{"compound": "LiBF4", "space_group": "Cmcm", "method": "a learned potential, on a structure that the potential relaxed and DFT didn't", "MLIP-relaxed volume (no DFT relaxation) [A^3/atom]": 9.89, "formation energy from a machine-learning potential on its own relaxed structure without DFT relaxation [eV atom⁻¹]": -3.219, "energy relative to competing phases from a machine-learning potential, on a geometry optimized with the potential but not with DFT [meV atom⁻¹]": -81, "lab value": "LiBF4 (P3121): volume = 12.67 Å³/atom (200 K, diffraction), formation enthalpy = -1838.4 kJ/mol (298 K)"}
{"compound": "SrMg2(PO4)2", "space_group": "P-3, No. 147", "method": "r²SCAN", "D_calc [g/cm^3]": 2.92, "signed distance to the hull of all other phases (positive above) [meV atom⁻¹]": 24, "energy of cohesion [eV atom⁻¹]": 5.59}
{"compound": "Ba3InAsP2", "space_group": "Cmce, No. 64", "system": "gap: HSE06, wavelength: 589, thickness: 50", "method": "r2SCAN with independent particles and HSE06's gap, at long wavelengths", "index of refraction n(λ → ∞) at the independent-particle level": 2.86, "long-wavelength birefringence in the independent-particle approximation": 0.120}
{"compound": "YTh2H6", "space_group": "Immm, No. 71", "system": "spin-orbit: if heavy", "method": "the bands' velocities (r2SCAN, with PBEsol's spin-orbit correction)", "r2SCAN plasma energy including any spin-orbit correction [eV]": 3.50}
{"compound": "Ca2ZrTiSi2O10", "space_group": "P-1", "method": "PBE0", "remark": "without LO-TO splitting", "highest Γ-point phonon frequency [cm⁻¹]": 996}
{"compound": "LaPdAs", "space_group": "P6_3/mmc, No. 194", "method": "r²SCAN", "D_calc [g/cm^3]": 7.90, "signed distance to the hull of all other phases (positive above) [meV atom⁻¹]": -51, "energy of cohesion [eV atom⁻¹]": 5.03, "electronic density of states at the Fermi level N(EF) [per eV per atom]": 0.12}
{"compound": "spinel ZnGa2O4", "space_group": "Fd-3m", "method": "HISS", "theoretical Eg (HISS) [eV]": 5.47, "offset of the lowest direct gap above the band gap calculated with HISS [eV]": 0.23}
{"compound": "LiAgCdSnSe2S2", "space_group": "C2", "method": "r²SCAN", "D_calc [g/cm^3]": 4.66, "signed distance to the hull of all other phases (positive above) [meV atom⁻¹]": 9, "energy of cohesion [eV atom⁻¹]": 3.17}
{"compound": "Ba4PdAs2", "space_group": "Cc, No. 9", "method": "strained cells' levels (r2SCAN, without spin-orbit coupling)", "deformation potential constant E1 for electrons [eV]": 1.3}
{"compound": "Cu2ZnSiTeSe3", "space_group": "Cm, No. 8", "method": "r²SCAN", "incompressibility [GPa]": 67}
{"compound": "La7Mo7O30", "space_group": "P-1", "method": "r2SCAN+U", "D_calc [g/cm^3]": 6.10, "signed distance to the hull of all other phases (positive above) [meV atom⁻¹]": 2}
{"compound": "LiMoO2", "space_group": "P-1, No. 2", "system": "temperature: 900, bands: hse06, carriers: electrons, doping: 19", "method": "strained cells' stresses (r2SCAN)", "AMSET input longitudinal modulus [GPa]": 299}
{"compound": "TlGeTe2", "space_group": "P21/c", "system": "(120) surface", "method": "r2SCAN+rVV10", "surface energy σ [J m⁻²]": 0.26}
{"compound": "Ag2Ni3Mn3FePd(AsO4)2(PO4)4", "space_group": "C2", "method": "r2SCAN+U", "max. atomic moment [Bohr magnetons]": 4.27, "saturation magnetisation μ_0M_s [T]": 0.00, "energy of the lowest non-ferromagnetic order relative to the ferromagnetic state [meV per magnetic atom]": -8}
{"compound": "Bi2NiO4", "space_group": "P4/ncc, No. 130", "system": "temperature: 600, bands: hse06, carriers: holes, doping: 19", "method": "r2SCAN's bands fitted to HSE06's (with spin-orbit coupling)", "E_CBM − E_VBM of the bands used (HSE06+SOC) [eV]": 2.26}
{"compound": "Bi3Al5O12", "space_group": "Ia-3d, No. 230", "method": "r²SCAN", "magnetic moment [Bohr magnetons per atom]": 0.00}